Q: What does r2SCAN+rVV10 give for Ba2SiN2Cl2 (space group C2/m, no. 12) (at 2 GPa)?
A: The calculated electronic band gap is 3.23 eV.

Task: estimate the DFT-PBEsol result for HfTi2VO8 (space group Cm).
Answer: volume per atom 12.3 Å³/atom

Q: What does MACE-MPA-0+D3(BJ) (machine-learned potential) give for SnCd2MgO4 (space group Amm2, no. 38) (remark: doubtful: it relaxed to a cell whose proportions differ from the given one's by over 8%)?
A: The volume per atom is 14.6 Å³/atom.

Task: estimate the HSE06@PBE result for AlIn2Sb3 (space group Imm2, no. 44).
Answer: calculated minimum direct band gap 0.876 eV

Task: estimate the PET-OMAD-S+D3(BJ) (machine-learned potential) result for MgCaCl4 (space group C2/m, no. 12).
Answer: formation energy -2.26 eV atom⁻¹

Q: What does DFT-r2SCAN give for Sn2SrPbO6 (space group P4/mmm, no. 123)?
A: The formation energy is -2.00 eV atom⁻¹.

Q: What does DFT (LDA) give for AlInN2 (space group P3m1, no. 156) (-1.5% biaxial strain in the (0001) plane)?
A: The E_strain is 6.204 meV atom⁻¹ and the avg. in-plane stress (+ = tension) is -5.210 GPa.

Task: estimate the PET-OMat-S (machine-learned potential) result for Ga2InSb3 (space group P3m1, no. 156) (remark: without LO-TO splitting).
Answer: highest-frequency Γ mode without LO–TO splitting 201 cm^-1

Task: estimate the PET-OMat-S (machine-learned potential) result for Ga2InAs2Sb (space group Imm2, no. 44).
Answer: K0 49 GPa

Task: estimate the PBE+U result for Ga6Cr6Gd (space group Immm, no. 71).
Answer: net spin moment 0.52 μB/atom

Task: estimate the DFT-PBE result for In6PAs3Sb2 (space group P3m1).
Answer: DOS near EF (about ±0.4 eV) 0.477 states/eV per atom

Q: What does PET-OMat-S (machine-learned potential) give for Fe4O3S3 (space group R32, no. 155) (remark: not the ground state)?
A: The elastic stiffness c11 is 109.4 GPa, the elastic stiffness c12 is 107.7 GPa, the elastic stiffness c13 is 51.37 GPa, the elastic stiffness c33 is 104.3 GPa and the elastic stiffness c44 is 29.53 GPa.

Task: estimate the HSE06@PBE result for Ca2WTeO8 (space group I-4).
Answer: calculated minimum direct band gap 4.835 eV

Task: estimate the PET-OMat-S (machine-learned potential) result for Li2MnFeO4 (space group I-4m2) (+2% uniaxial strain along [110], other dimensions held).
Answer: E_strain 2.953 meV atom⁻¹ and stress along the uniaxial loading direction (positive for tension) 4.958 GPa

Task: estimate the HSE03 result for TiBaTe2H2 (space group Pmm2, no. 25) (+2.25% biaxial strain in the (100) plane).
Answer: calculated minimum direct band gap 0.350 eV

Task: estimate the optB88-vdW result for NbSnLaKO6 (space group F-43m, no. 216) (at 2.5 GPa).
Answer: volume per atom 13.4 Å³/atom

Task: estimate the DFT-PBE result for WNb (space group Pm-3m, no. 221).
Answer: volume per atom 17.0 Å³/atom

Task: estimate the MACE-MPA-0 (machine-learned potential) result for Bi2Mg2Eu (space group P-3m1, no. 164) (+2.4% biaxial strain in the (0001) plane, other dimensions held).
Answer: E_strain 9.503 meV atom⁻¹ and avg. in-plane stress (+ = tension) 1.881 GPa

Q: What does PBEsol+D3(BJ) give for Ga5P3As2 (space group R3m)?
A: The directionally averaged hole effective mass (harmonic mean) is 0.165 mₑ.

Task: estimate the MACE-MPA-0 (machine-learned potential) result for L21 AlCo2Cr (+1.5% biaxial strain in the (111) plane).
Answer: volume per atom 11.9 Å³/atom

Q: What does RPBE give for cubic PbCsCl3?
A: The K0 is 19 GPa.
Measurements on PbCsCl3 (Pm-3m) find a bulk modulus of 20.5 GPa (cubic perovskite, 323 K, adiabatic, from single-crystal constants, pulse ultrasonic elastic constants).

Q: What does B3LYP give for AlGaN2 (space group P3m1, no. 156) (-1.5% biaxial strain in the (0001) plane)?
A: The calculated electronic band gap is 4.58 eV.

Q: What does DFT-PBE give for CoRh (space group R-3m, no. 166) (-1.5% biaxial strain in the (0001) plane)?
A: The net spin moment is 1.12 μB/atom.

Task: estimate the DFT (LDA) result for protoenstatite (MgSiO3) (-4.5% biaxial strain in the (010) plane).
Answer: lattice parameter along the a axis 8.794 Å, unit-cell parameter b 9.032 Å, cell length c 5.043 Å, mass per unit volume 3.329 g/cm3, average nearest-neighbor distance 1.682 Å and shortest bond length from Mg to its first coordination sphere 1.985 Å
When MgSiO3 (Pbcn) is measured, a = 9.349, b = 8.929, c = 5.361 Å (diffraction, on the paper's own axes). When unstrained MgSiO3 (protoenstatite, Pbcn) is measured, the density is 3.101 g/cm³ (X-ray density).